Calculations on Ag4Ca5 [#14] with DFT (r2SCAN) yield a states at the Fermi level per eV per atom of its element (Ca 3d) of 0.50 and a states at the Fermi level per eV per atom of its element (Ag 4d) of 0.025. Calculations on F6NiV [#2] with GW (G₀W₀@r2SCAN) yield a calculated least direct gap of 2.86 eV, a calculated band gap with spin-orbit coupling of 2.84 eV, a quasiparticle weight at valence top of 0.68 and a quasiparticle weight at conduction bottom of 0.67. With DFT (r2SCAN), we obtain for AgCuO2 [#14] a nearest neighbours (Cu–O) of 1.85 Å and a nearest neighbours (Ag–O) of 2.15 Å. Calculations on AsInSr [#156] with r2SCAN+rVV10 yield an electrons per atom (filled shells, In 5s) of 1.5, a band centre from the valence band top (filled shells, In 5s) of -5.16 eV, an electrons per atom (filled shells, In 5p) of 2.0, an electrons per atom (filled shells, As 4s) of 1.6, a band centre from the valence band top (filled shells, As 4s) of -11.14 eV and an electrons per atom (filled shells, As 4p) of 4.1. With DFT (r2SCAN), we obtain for HfLi2Se3 [#12] a r2SCAN gap without the coupling of 1.62 eV. Calculations on B2 AgSc with DFT (r2SCAN) (remark: metallic, and in good metals electrons carry most of the heat) yield an electronic thermal conductivity by Wiedemann Franz at 300 K of 36 W/(m K), a bulk over shear modulus of 2.64, a longitudinal sound speed of 4.59 km/s, a transverse sound speed of 2.30 km/s, a mean sound speed of 2.58 km/s, a Debye temperature of 284 K and a minimum lattice thermal conductivity of 0.70 W/(m K). With DFT (r2SCAN), we obtain for Ac3CuGa2O9 [#164] an electron mass (in the ab plane) of 0.88 m_e and an electron mass (along c) of 0.99 m_e. With r2SCAN+rVV10, we obtain for MgPtSe2 [Immm] an elastic constant (C11) of 171 GPa, an elastic constant (C12) of 16.3 GPa, an elastic constant (C13) of 19.1 GPa, an elastic constant (C22) of 112 GPa, an elastic constant (C23) of 10.0 GPa and an elastic constant (C33) of 31.1 GPa. Calculations on Ce2HRh6 [#225] with DFT (r2SCAN) yield an electrons per atom (filled shells, H 1s) of 1.0 and a band centre from the Fermi level (filled shells, H 1s) of -7.61 eV. With DFT (r2SCAN), we obtain for Sc2IrGa [P4/mmm] a resistivity times mean free path along worst axis of 14.1 ×10⁻¹⁶ Ω m². Calculations on Ta2W2O11 [R-3m] with r2SCAN+rVV10 yield a mean Bader basin volume (Ta) of 9.0 Å³, a mean Bader basin volume (W) of 11.3 Å³ and a mean Bader basin volume (O) of 16.8 Å³. Calculations on InNSr2Zn [#11] with r2SCAN+rVV10 yield a plasma frequency of 3.07 eV, a rms Fermi velocity of 5.30 ×10⁵ m/s, a resistivity times mean free path of 30.9 ×10⁻¹⁶ Ω m², a lowest plasma frequency of 0.78 eV, a highest plasma frequency of 4.41 eV and a resistivity times mean free path along best axis of 18.2 ×10⁻¹⁶ Ω m². With hybrid DFT (HSE06), we obtain for Cd2Cl9Cs3Sr [#164] a calculated band gap of 4.61 eV. With DFT (r2SCAN), we obtain for ZnTa2O6 [Imm2] a field gradient Vzz (Zn) of -2.46 ×10²¹ V/m², a field gradient's asymmetry (Zn) of 0.18, a quadrupole coupling size (Zn) of 7.26 MHz, a highest NQR line (Zn) of 2.16 MHz, a field gradient Vzz (Ta) of -10.5 ×10²¹ V/m² and a field gradient's asymmetry (Ta) of 0.73. With r2SCAN+rVV10, we obtain for Cl6HfLiNa [#163] a cohesive energy with spin-orbit coupling of 4.05 eV/atom. Calculations on CTa2Te2 [#164] with r2SCAN+rVV10 yield a bulk modulus of 64 GPa. Calculations on C18H13AuFP [P-1] with r2SCAN+rVV10 shifted to the HSE06 gap yield a refractive index at long wavelengths of 1.91, an electronic permittivity of 3.64, a refractive index at 589 nm of 1.98, a birefringence at long wavelengths of 0.092, a birefringence at 589 nm of 0.116 and a Abbe number of 18. With DFT (r2SCAN), we obtain for Ag2GeIn2O6 [#12] a nearest neighbours (Ge–O) of 1.87 Å, a nearest neighbours (Ag–O) of 2.10 Å and a nearest neighbours (In–O) of 2.15 Å. With DFT (r2SCAN), we obtain for thortveitite-type Mg2O7P2 a mean Bader charge (Mg) of 1.79 e, a mean Bader charge (P) of 3.92 e and a mean Bader charge (O) of -1.63 e. Calculations on AuGa4S7 [#31] with r2SCAN+rVV10 shifted to the HSE06 gap yield a refractive index at 589 nm (along a) of 1.67, a refractive index at 589 nm (along b) of 2.40 and a refractive index at 589 nm (along c) of 2.31. With r2SCAN+U, we obtain for Ba2MoO6Pm [#12] a net moment without 4f moments of 0.00 μB per formula unit. With DFT (r2SCAN), we obtain for GaSn [#63] an absorption of a small sphere in water (400 to 700 nm) of 4.5 μm²/μm³ and an absorption of a small sphere in water (700 to 1350 nm) of 1.3 μm²/μm³. Calculations on Al9Ca2Y [#166] with DFT (r2SCAN) yield an absorption of a small sphere in water (400 to 700 nm) of 11 μm²/μm³ and an absorption of a small sphere in water (700 to 1350 nm) of 3.2 μm²/μm³. With DFT (r2SCAN), we obtain for GaGeTi2 [#11] a colour CIELAB (L*) of 75, a colour CIELAB (a*) of 0.00, a colour CIELAB (b*) of 1 and a colour CIELAB (C*) of 1. Calculations on Y3Cu8Al3 [Immm] with DFT (r2SCAN) yield a plasma frequency of 3.97 eV, a rms Fermi velocity of 4.46 ×10⁵ m/s, a resistivity times mean free path of 15.1 ×10⁻¹⁶ Ω m², a lowest plasma frequency of 3.29 eV, a highest plasma frequency of 4.76 eV and a resistivity times mean free path along best axis of 10.9 ×10⁻¹⁶ Ω m². With DFT (r2SCAN), we obtain for CuGaPd3 [#63] a volume of 13.9 Å³/atom. Calculations on Al3Ir2NiSc2Zr [#38] with DFT (r2SCAN) yield a nearest neighbours (Ni–Al) of 2.46 Å, a nearest neighbours (Ir–Al) of 2.67 Å, a nearest neighbours (Sc–Ir) of 2.76 Å and a nearest neighbours (Zr–Ir) of 2.76 Å. With DFT (r2SCAN), we obtain for Ag3(AsF6)F6 [P-1] an elastic constant (C45) of 1.2 GPa, an elastic constant (C46) of -3.1 GPa and an elastic constant (C56) of -1.4 GPa. Calculations on LiPt [#187] with DFT (r2SCAN) yield a volume of 13.6 Å³/atom. Measurements on it find a volume of 13.62 Å³/atom (diffraction). With hybrid DFT (HSE06), we obtain for Ag2Br3 [#12] a calculated band gap of 0.00 eV. Calculations on Sc4Rh7Ge6 [Im-3m] with DFT (r2SCAN) yield a formation energy of -0.98 eV/atom. With DFT (r2SCAN), we obtain for Ti4NiGa3 [Pmm2] a states at the Fermi level per eV per atom of its element (Ti 3d) of 1.11, a states at the Fermi level per eV per atom of its element (Ni 3d) of 0.52, a states at the Fermi level per eV per atom of its element (Ga 4s) of 0.014 and a states at the Fermi level per eV per atom of its element (Ga 4p) of 0.17.